Calculated properties

KPaO3 (space group Pm-3m) by DFT-r2SCAN -> energy of formation -3.37 eV per atom
OI-titanium dioxide(211) slab (space group #61) by DFT-r2SCAN -> surface energy 0.91 J/m² [measured: TiO2 (brookite, Pbca): mean surface energy 1 J/m² (calorimetry)]
Ca₁₂H₄O₂₀Si₃ (space group #85) by DFT-PBEsol -> density 3.15 g/cm³
Mg6Zn7InTe7Se7 (space group R3) by HSEsol -> volume 27.4 Å³ per atom
CO₂Sc₃ (space group #12) by DFT-PBEsol -> bulk modulus 181 GPa
ScSbSe3 (space group C2/c) by DD-RSH-CAM with spin-orbit coupling -> calculated excess of the least direct gap over the band gap by DD-RSH-CAM 0.03 eV
RbZnP (space group P63/mmc), (0001) surface by DFT-r2SCAN (remark: may be polar) -> surface energy 0.87 J/m²
InNaTa₂ (space group #129) by DFT-PBEsol -> net moment 0.00 μB per atom
HfSiTe (space group I4/mmm) by r2SCAN+D4 -> volume 22.8 Å³ per atom [measured: HfSiTe (P4/nmm): volume 21.84 Å³/atom (diffraction)]
α-dibismuth trimolybdenum dodecaoxide by DFT-HSE06 -> calculated least direct gap 3.71 eV, calculated band gap with spin-orbit coupling 3.46 eV [measured: band gap 2.88 eV]
C₄Hf₄NTa (space group #87) by DFT-r2SCAN -> volume 12.0 Å³ per atom
Co2AgTe (space group P-3m1) by DFT-r2SCAN -> net moment 0.00 μB per atom